Within PET-OMat-S (machine-learned potential), HfCoNiSi$_2$ [I$\bar{4}$m2] ((001)-plane biaxial strain: -1.2%) is found to have a volume of 13 Å³ per atom.
In experiments on CsAuI3 (I4/mmm), the volume is 41.49 Å³/atom (297 K, diffraction). Within DFT (r2SCAN), tetragonal CsAuI$_3$ [I4/mmm] is found to have a volume of 43 Å³ per atom.